Simulation summary

orthorhombic Al2CuRu in Cmmm, No. 65, (100)-plane biaxial strain: -1%
functional: PBEsol
volume: 13.0 Å³ per atom

AgCu2Al in R-3m, at 8 GPa
functional: PET-MAD-S 1.6 (machine-learned potential)
volume: 12.8 Å³ per atom

fluorite-type MgF2, under an applied pressure of 4 GPa
functional: PBE
volume: 10.0 Å³ per atom
experiment: MgF2 (P42/mnm) at ambient pressure: volume = 10.73 Å³/atom (diffraction)

orthorhombic Ba2SiO4 in Pnma, No. 62, under an applied pressure of 6 GPa
functional: r2SCAN+D3(BJ)
volume: 14.8 Å³ per atom
experiment: Ba2SiO4 (Pnma) at ambient pressure: volume = 15.84 Å³/atom (diffraction)

HfZrSi3 in Cc
functional: PET-OMat-S (machine-learned potential)
volume: 16.5 Å³ per atom

BiTaTe4 in P-6m2
functional: rev-vdW-DF2
volume: 30.0 Å³ per atom

monoclinic Zn2HgCd3S6 in Cm, No. 8
functional: PBE
volume: 24.2 Å³ per atom

trigonal LuLaO3 in P3m1, No. 156, [0001] axis strained uniaxially by +2%
functional: SevenNet-l3i5 (machine-learned potential)
volume: 14.9 Å³ per atom